r2SCAN run on LuTaO4 in P2/c, #13, [010] axis strained uniaxially by +1.6% (remark: without LO-TO splitting) finished: top zone-centre optical mode = 821 cm-1
r2SCAN run on ZnHg3S2Te2 in R3m, #160 finished: volume per atom = 28.9 Å3/atom
HSE06 run on YPt6B2 in P6/mmm finished: computed bandgap = 0.00 eV
r2SCAN run on Cs2RbCdF6 in C2/m finished: volume per atom = 21.2 Å3/atom
RPA@r2SCAN run on ScCd2 in P6/mmm (remark: doubtful: it includes the strain energy of another functional's geometry) finished: E_form = -0.25 eV/atom
HSE06 run on InAlGe2 in P4/mmm, on the lattice of InAlSn2 (remark: doubtful: it relaxed to a cell whose proportions differ from the given one's by over 8%) finished: minimum optical phonon frequency ω_min at the Γ point (imaginary modes negative) = -27.95 cm-1
PBEsol run on Ag3AuTe2 in R32 finished: volume per atom = 27.8 Å3/atom [experiment: Ag3AuTe2 (I4132): volume = 23.37 Å³/atom (diffraction)]
PBEsol run on A15 W, [110] axis strained uniaxially by +0.5% finished: minimum optical phonon frequency ω_min at the Γ point (imaginary modes negative) = 99.16 cm-1
DD-RSH-CAM run on MgHgO2 in R-3m, #166 finished: computed minimum vertical band gap = 4.573 eV
LDA run on In4Bi in P-3m1, -0.8% uniaxial strain along [1-100] finished: volume per atom = 26.3 Å3/atom
r2SCAN run on Mg3V2O8 in Cmce, #64, biaxial ε_∥ = -0.5%, (001) plane finished: unit-cell parameter a = 6.001 angstrom, length of lattice vector b = 11.38 angstrom, lattice constant c = 8.321 angstrom, theoretical density = 3.539 g/cm³, avg. NN distance r_NN = 1.787 angstrom, smallest first-neighbour distance of vanadium = 1.693 angstrom [experiment: Mg3V2O8 (Cmce): a = 6.061, b = 11.44, c = 8.312 Å (powder XRD, on the paper's own axes); unstrained Mg3V2O8 (orthorhombic, Cmce): density = 3.473 g/cm³ (calculated from unit cell, X-ray)]
HSE06 run on ScInS2 in R3m, #160, -3.6% biaxial (0001) strain at constant perpendicular cell length finished: computed bandgap = 0.60 eV
PBEsol+SOC run on Au2SnCuIn2 in P-4m2 finished: computed bandgap = 0.00 eV
LDA (VWN) run on Ga2Al2P3As in Pmm2, #25 finished: computed minimum vertical band gap = 1.423 eV
PBEsol run on η-AuSn4 in Ccce, #68 finished: unit-cell parameter a = 6.490 angstrom, length of lattice vector b = 11.76 angstrom, lattice constant c = 6.523 angstrom, theoretical density = 8.959 g/cm³, avg. NN distance r_NN = 2.861 angstrom [experiment: a = 6.547, b = 11.757, c = 6.496 Å (X-ray diffraction, on the paper's own axes); AuSn4 (Aea2): density = 8.931 g/cm³ (297.8 K, specific gravity of alloy at this composition)]
r2SCAN run on Ba3LaO4 in C2/m, -4.5% biaxial strain in the (001) plane, other dimensions held finished: avg. NN distance r_NN = 2.519 angstrom, smallest first-neighbour distance of lanthanum = 2.444 angstrom, first-shell La bond distance (max.) = 2.482 angstrom